Computed values

Crystal & Space group & Case & measured & Method & Average volume per atom [Å^3/atom] \\
\hline
AgAuBr2 & C2/m & - & - & r2SCAN+rVV10 & 27.0 \\
Ra2BaPoO6 & Fm-3m & - & - & HSE & 18.6 \\
KPtSb & No. 187 & - & - & r²SCAN & 30.2 \\
Li2PtSb & No. 216 & - & - & r²SCAN & 15.7 \\
PbGeMo2S6 & No. 7 & - & - & r2SCAN+rVV10 & 20.9 \\
CuNbBr4Cl2 & No. 1 & - & - & r2SCAN+D4 & 27.6 \\
K2GeO2S & No. 12 & - & - & r²SCAN & 21.6 \\
V5O6 & C2/m & - & - & r2SCAN+U & 10.3 \\
Rb5Ba2MnSi2 & No. 38 & - & - & r²SCAN & 57.7 \\
Co2O3 & No. 71 & spin-unpolarized & - & r2SCAN+U & 9.0 \\
FeOCl & No. 8 & - & FeOCl (Pmmn): volume 16.47 Å³/atom (diffraction) & r2SCAN+U & 17.1 \\
Ba3Pb2O7 & Cmcm & - & - & r²SCAN & 16.9 \\
LuOF & No. 131 & - & - & r2SCAN+rVV10 & 12.2 \\
YPt2 & Cmcm & no spin & YPt2 (Fd-3m): volume 18.34 Å³/atom (diffraction) & r²SCAN & 19.2 \\
ScCrO3 & No. 161 & - & - & GGA-PBE & 10.7 \\
double perovskite La2NiTiO6 & - & - & - & GGA-PBE & 12.4 \\